Computed values

We ran MACE-MPA-0+D3(BJ) (machine-learned potential) on BiSb<sub>3</sub>Pb<sub>4</sub>O<sub>14</sub> (space group R-3m, No. 166) and found that its V/N is 14.5 Å³/atom.
We ran r2SCAN+rVV10 on PdSe2 (space group Pa-3) (started as pyrite) and found that its ΔE<sub>f</sub> is -0.30 eV per atom.
We ran PBE on NbMnN (space group I-4m2) (on the lattice of VMnN) and found that its net magnetic moment μ is 0.44 μB per atom.
We ran MACE-MPA-0 (machine-learned potential) on ZnMg<sub>2</sub>CdO<sub>4</sub> (space group Pm, No. 6) (strained +2.25% in shear between [010] and [001]) and found that its strain energy E<sub>s</sub> is 0.637 meV/atom and its shearing stress (τ) is 0.685 GPa.
We ran HSE06@PBE on a free-standing 2D crystal of SnCaO<sub>2</sub> and found that its electron affinity is 1.82 eV.
Measurements on SnS (Pnma) find a = 11.188, b = 3.977, c = 4.318 Å (295 K, powder XRD, on the paper's own axes) and a density of 5.08 g/cm³ (288 to 298 K). When SnS (space group Pnma, No. 62) is calculated with PBEsol, the cell parameter a is 11.14 Å, the b is 3.988 Å, the unit cell dimension c is 4.229 Å, the density ρ is 5.332 g/cm3, the mean nearest-neighbour (NN) spacing is 2.626 Å and the shortest interatomic distance involving Sn is 2.626 Å.
When SbGaNAs (space group R3m, No. 160) is calculated with PBE+D3(BJ), the ΔE<sub>f</sub> is 0.18 eV per atom.
When Mg<sub>4</sub>CdO<sub>5</sub> (space group I-4m2, No. 119) (biaxial ε<sub>∥</sub> = -1.6%, (001) plane) is calculated with SCAN, the V/N is 12.4 Å³/atom.
When Al<sub>4</sub>CuNi (space group Cmmm, No. 65) is calculated with revPBE, the electronic density of states near the Fermi level (within about 0.2 eV) is 0.346 states/eV per atom.
When MoW (space group Pmmm, No. 47) (biaxial ε<sub>∥</sub> = -1.5%, (100) plane) is calculated with PBEsol, the electronic density of states near the Fermi level (within about 0.2 eV) is 0.549 states/eV per atom, the strain energy E<sub>s</sub> is 13.56 meV/atom and the half-trace of the in-plane stress tensor (compression negative) is -9.164 GPa.
We ran PBEsol on Ru<sub>3</sub>CoHf<sub>2</sub>Si<sub>4</sub> (space group C222, No. 21) and found that its density ρ is 9.387 g/cm3, its mean nearest-neighbour (NN) spacing is 2.430 Å, its cell parameter a is 5.598 Å, its b is 9.387 Å, its unit cell dimension c is 5.599 Å and its mean distance d<sub>avg</sub> of the 4 nearest atoms from the Ru site is 2.323 Å.
When NbTaGe<sub>4</sub> (space group P2, No. 3) is calculated with PET-MAD-S 1.6 (machine-learned potential), the ΔE<sub>f</sub> is -0.26 eV per atom.
We ran PBE on Ga<sub>2</sub>In<sub>2</sub>SeTe<sub>3</sub> (space group Pmm2, No. 25) (pressurized to 4.5 GPa) and found that its electronic density of states near the Fermi level (within about 0.2 eV) is 0.385 states/eV per atom.
When AlMg (space group P2/m, No. 10) (-0.5% strain applied along the [001] axis) is calculated with PBEsol, the largest Mg–ligand distance in the first coordination shell is 3.513 Å and the mean transverse strain ε<sub>trans</sub> is 0.163 %.
When rock-salt VC (space group Fm-3m) is calculated with RPBE, the Fermi-level density of states is 0.592 states/eV per atom and the average band velocity magnitude at E<sub>F</sub> is 4.479 10⁵ m/s.
We ran WC on IrRu<sub>3</sub> (space group Pmm2, No. 25) (+1.5% (010) biaxial strain, out-of-plane dimension fixed) and found that its electronic density of states near the Fermi level (within about 0.2 eV) is 0.851 states/eV per atom and its average band velocity magnitude at E<sub>F</sub> is 5.562 10⁵ m/s.
When MnKCO<sub>3</sub>F (space group P-6m2, No. 187) is calculated with r2SCAN+rVV10 (remark: not the ground state), the net magnetic moment μ is 0.71 μB per atom.
When AlLuO<sub>3</sub> (space group I4/mcm, No. 140) is calculated with PBE, the lowest zone-center optical phonon frequency (negative if imaginary) is -211.7 cm⁻¹.
We ran PBE+D3(BJ) on ZnCuCl<sub>4</sub> (space group P-4m2, No. 115) and found that its electronic density of states near the Fermi level (within about 0.2 eV) is 0.600 states/eV per atom, its spin polarization around the Fermi energy is -53.16 % and its largest single-site spin moment (m<sub>max</sub>) is 0.469 μB.
When Sr<sub>3</sub>SSe<sub>2</sub> (space group P-6m2, No. 187) (fixed Ca<sub>3</sub>SSe<sub>2</sub> cell) is calculated with PET-OMat-S+D3(BJ) (machine-learned potential), the K<sub>0</sub> is 92 GPa.
When a free-standing 2D crystal of Sn<sub>3</sub>HfSe<sub>6</sub>S<sub>2</sub> is calculated with PBEsol, the VBM depth below vacuum is 6.07 eV.
We ran PBEsol on Zr<sub>2</sub>PbBaO<sub>6</sub> (space group Pmm2, No. 25) and found that its ΔE<sub>f</sub> is -2.98 eV per atom.
When 2H-WS<sub>2</sub> (space group P6<sub>3</sub>/mmc, No. 194) is calculated with GFN1-xTB (tight binding) (remark: doubtful), the m<sub>e</sub>* is 0.87 m_e.
Measurements on Pt (Fm-3m) find a shear modulus of 64 GPa (approximate, sample dependent), a Young's modulus of 168 GPa (293 K), a C11 of 347 GPa (fcc) and a C12 of 250.7 GPa (cubic, single crystal). We ran LDA on Pt (space group Fm-3m, No. 225) and found that its electronic density of states near the Fermi level (within about 0.2 eV) is 1.742 states/eV per atom, its average band velocity magnitude at E<sub>F</sub> is 4.422 10⁵ m/s, its G<sub>H</sub> is 69.56 GPa, its polycrystalline Young's modulus (Hill) is 193.8 GPa, its elastic stiffness coefficient c<sub>11</sub> is 373.9 GPa and its elastic stiffness coefficient c<sub>12</sub> is 267.4 GPa.